Simulation summary

Crystal, Symmetry, System, Method, Remark, Result, measured
cubic KTlLiRhF6, "F-43m, no. 216", -, MS-B86bl, -, direction-averaged hole mass m_h (harmonic mean) 5.452 mₑ, -
ScMnGe, P-62m, "(10-10) surface, 11.3 Å film", HSE06, doubtful: it includes the strain energy of another functional's geometry, E_surf 1.63 J/m^2, -
orthorhombic LaGe (lanthanum monogermanide), "Cmcm, no. 63", "(100) surface, t_film = 11.3 Å", HSE06, -, workfunction 3.44 eV, -
rhombohedral Rb3WO3F3, "R3, no. 146", "P-on-O substitution, 1 in every 9 substituted", PBEsol, -, substitutional energy 5.65 eV, -
tetragonal ScCoFeGe2, "I-4m2, no. 119", "(100) surface, t_film = 5.8 Å", PBEsol, -, workfunction 4.28 eV, -
PdTi2Ge2, P4/mbm, "(100) surface, 12.8 Å film", optB88-vdW, -, density of states within about 0.2 eV of the Fermi energy 0.907 states/eV per atom, -
cubic PtIn2, "Fm-3m, no. 225", "(311) surface, t_film = 5.8 Å", HSE06, -, workfunction 4.31 eV, -
tetragonal TaPd, "P4/nmm, no. 129", "Be-on-Pd substitution, 1 in every 16 substituted", r²SCAN+SOC, doubtful: it includes the strain energy of another functional's geometry, substitutional energy 1.13 eV, -
Mg2ZnS2Se, Cmc21, "(110) surface, 6.0 Å film", r2SCAN, -, EA 2.97 eV, -
La2YLuO6, P21/c, "S substituting for O (site 2 of 3), 4.17% S", HSE06, -, "lattice parameter along the a axis 5.897 Å; unit-cell parameter b 6.130 Å; unit-cell edge length c 10.33 Å; doped-site bond distance d_avg, averaged over the 3 nearest neighbours 2.589 Å; relative change in volume per atom 2.699 %", -
Hf2Zr2N3, C2/m, "(001) surface, 10.8 Å film", rev-vdW-DF2, -, workfunction 3.69 eV, -
orthorhombic Sr2Au4Ge3Sb, "C222, no. 21", "Ca-on-Sr substitution, 1 in every 6 substituted", r2SCAN, -, substitutional energy 0.37 eV, -
rhombohedral IrCu3, "R-3m, no. 166", -, r2SCAN, doubtful, Fermi velocity averaged over the Fermi surface 4.908 10⁵ m/s, -
cubic PdAl2, "Fm-3m, no. 225", "Fe-on-Pd substitution, 1 in every 16 substituted", r2SCAN, -, density of states within about 0.4 eV of the Fermi energy 0.381 states/eV per atom, -
rhombohedral BaGdO3, "R-3c, no. 167", "neutral Gd vacancy, 30-site supercell", HSE06, "doubtful: the cells may be in different spin or electronic states, so their differences needn't come from the stated change", density of states within about 0.4 eV of the Fermi energy 0.066 states/eV per atom, -
K4RuN6O12, R-3, "neutral N vacancy, 46-atom cell, from the pure elements", PBEsol, -, formation energy 1.62 eV, -
rhombohedral Fe2Ir3, "R-3m, no. 166", -, PET-OMat-S (machine-learned potential), -, volume per atom 13.6 Å^3/atom, -
monoclinic La3Co2Ge4, "C2/m, no. 12", "(010) surface, t_film = 8.3 Å", HSE06, -, workfunction 3.41 eV, -
rhombohedral V2CoNiSi2, "R-3m, no. 166", "neutral vanadium-on-Ni antisite, 24-atom supercell, referenced to the pure elements", r2SCAN, doubtful, formation energy 1.19 eV, -
rhombohedral Y3Se2, "R-3m, no. 166", "neutral Y vacancy (3-fold site), 35-site supercell", r2SCAN, -, density of states within about 0.4 eV of the Fermi energy 0.693 states/eV per atom, -
monoclinic In3SbS6, "P21/m, no. 11", "Si-on-Sb substitution, 1 in every 4 substituted", optB88-vdW, doubtful: it includes the strain energy of another functional's geometry, substitutional energy 0.72 eV, -
orthorhombic CaLaAgTe3, "Cmcm, no. 63", -, r2SCAN, -, lattice parameter along the a axis 4.430 Å; unit-cell parameter b 14.63 Å; unit-cell edge length c 11.87 Å; density 5.780 g/cm³; mean nearest-neighbour distance 2.950 Å; mean bond length at the La site for 10-fold coordination 3.434 Å, -
cubic RhPdNiAl, "F-43m, no. 216", -, TM, doubtful: it includes the strain energy of another functional's geometry, enthalpy of formation -0.50 eV per atom, -
monoclinic TiAl7, "C2/m, no. 12", "neutral Al vacancy (site 2 of 4), 32-atom simulation cell, Al-rich chemical potentials", PBEsol, -, formation energy 0.81 eV, -
tetragonal BaPt4Si4, "I4/m, no. 87", "(100) surface, t_film = 16.9 Å", r²SCAN+SOC, -, density of states within about 0.2 eV of the Fermi energy 0.300 states/eV per atom, -
tetragonal SrY2O4 (strontium yttrium oxide), "I41/amd, no. 141", "K-on-Sr substitution, 1 in every 4 substituted", AM05, -, computed widest gap in the density of states around E_F 3.781 eV; computed gap between the highest occupied and lowest unoccupied levels 0.000 eV, undoped SrY2O4 (Pnma): band gap 6.1 eV (vacuum-ultraviolet reflectance)
tetragonal K2NiO2, "I4/mmm, no. 139", -, HISS, -, max. atomic spin moment m_s 1.510 Bohr magnetons, -
monoclinic CuHgInTe3, "Cm, no. 8", "neutral interstitial Te, 36-atom supercell, referenced to the pure elements", PET-OMAD-S (machine-learned potential), -, formation energy 1.58 eV, -
PtCu2Al, P4/mmm, "neutral Al vacancy, 32-atom cell, from the pure elements", SevenNet-l3i5 (machine-learned potential), -, formation energy 2.23 eV, -
triclinic CuAg3Nb4O12, "P1, no. 1", -, SG4, -, effective mass of electrons 0.66 mₑ, -
Sr2Mg4InGe3, P-4m2, "neutral Mg-on-Ge antisite (4-fold site), 30-atom cell", HISS, -, density of states within about 0.4 eV of the Fermi energy 0.177 states/eV per atom, -
Pd8Au3, -, "film, in (100) orientation,, film thickness ~8 Å, {510}-oriented with respect to the parent cubic axes, Ni in place of the outermost Pd", HSEsol, -, net magnetization 0.28 Bohr magnetons per atom, -